First-principles data

AgHg2InSe2S2 (Cm) by PBEsol → atomic volume 26.3 Å³/atom
Sn₂Pb₂MgTe₅ (R3m) by PBEsol → lattice parameter a 4.446 angstrom, lattice parameter c 54.40 angstrom, crystal density 7.030 g/cc, mean NN distance 3.110 angstrom
AlBaO₃ (Pm3̄m) by PBEsol → N(E) within ~0.2 eV of EF 0.971 states/eV per atom, Hill shear modulus 65.37 GPa, E_VRH 171.4 GPa, c11 225.4 GPa, c12 114.3 GPa, c44 72.87 GPa
PbHgMg₄Se₄Te₂ (Cm), -1.5% isotropic strain within the (010) plane by PBEsol → atomic volume 29.9 Å³/atom
CoLa₂MgO₆ (R3̄) by SOGGA11 → N(E) within ~0.2 eV of EF 0.593 states/eV per atom, spin polarization near EF -99.78 %, highest spin magnetic moment among all atomic sites 0.746 μB
Mo₂MgCaN₆ (P1), +1% isotropic strain within the (010) plane by r²SCAN → lattice parameter a 3.539 angstrom, lattice parameter b 5.593 angstrom, lattice parameter c 7.477 angstrom, crystal density 3.993 g/cc, mean NN distance 1.822 angstrom, shortest Ca–neighbor distance in the first coordination shell 2.393 angstrom
Zn₃La₂Mg (P4/mmm), +4.5% shear, axes [110] and [001] by AM05 → N(E) within ~0.2 eV of EF 0.817 states/eV per atom
AlSc₃N₄ (C2/m) by LDA (remark: doubtful: it includes the strain energy of another functional's geometry) → total-energy difference E − E(ordered P2/m) -8.400 meV atom⁻¹
TaAg₂LiSe₄ (P222) by SevenNet-0 (machine-learned potential) → atomic volume 27.5 Å³/atom
Ni (nickel), ε = +1.5% along [111], all other strain components zero by MEAM (force field) → strain-induced change in total energy 2.688 meV atom⁻¹, applied uniaxial stress (σ > 0 for tension) 5.167 GPa
V₆CSb (R3̄) by r2SCAN+SOC (remark: doubtful: it includes the strain energy of another functional's geometry) → E_f -0.16 eV atom⁻¹
Ba₃V₂O₈ (barium orthovanadate) (R3̄m), -2% isotropic strain within the (0001) plane by r²SCAN → theoretical minimum direct band gap 4.342 eV; vs observed: unstrained Ba3V2O8 (rhombohedral, R-3m): optical gap 4.0 eV (fundamental absorption boundary, optical absorption)
Li₅HF₄ (R3̄m), +4.5% isotropic strain within the (0001) plane by r²SCAN → hole effective mass (harmonic mean over directions) 1.714 m0, strain-induced change in total energy 14.18 meV atom⁻¹, average in-plane normal stress (+ tensile, − compressive) 6.682 GPa
Cs₂S₅ (dicesium pentasulfide) (C2/m) by PET-OMAD-S (machine-learned potential) → atomic volume 29.0 Å³/atom; vs observed: Cs2S5 (P212121): volume 31.99 Å³/atom (diffraction)
V₂Ba₃O₃S₄ (P6₃) by HSEsol → highest spin magnetic moment among all atomic sites 1.877 μB
HgCa₂O₂I₂ (C2/m) by PBEsol+D3(BJ) → theoretical electronic band gap 2.37 eV
NbSi5C6 (P-4m2) by LDA → N(E) within ~0.4 eV of EF 0.243 states/eV per atom
In₃BN₂As₂ (Cm) by SevenNet-l3i5 (machine-learned potential) → lowest zone-centre optic mode frequency (negative when imaginary) 35.63 cm⁻¹
Tl₃AgNa₂S₆ (C2/m), biaxially strained by +2.25% in the (001) plane, cell otherwise fixed by PBEsol → strain-induced change in total energy 7.720 meV atom⁻¹, average in-plane normal stress (+ tensile, − compressive) 2.448 GPa
AuFeSb₄ (P2/m) by HSE06 (remark: doubtful: it includes the strain energy of another functional's geometry) → E_f 0.12 eV atom⁻¹
PdPt2AgO6 (Cmmm), +2.4% biaxial strain in the (001) plane by PET-MAD-S 1.6 (machine-learned potential) → strain-induced change in total energy 13.90 meV atom⁻¹, average in-plane normal stress (+ tensile, − compressive) 7.684 GPa
GaIrTi (P6₃/mmc) by rSCAN → E_f -0.77 eV atom⁻¹
Ge3Sn4C3 (R3m), at 5 GPa by r²SCAN → atomic volume 18.1 Å³/atom
Bi2Si3O9 (P63/m), at 8 GPa by r²SCAN → lattice parameter a 6.664 angstrom, lattice parameter c 9.119 angstrom, crystal density 6.120 g/cc, mean NN distance 1.680 angstrom, shortest O–neighbor distance in the first coordination shell 1.596 angstrom, largest O–ligand distance in the first coordination shell 1.645 angstrom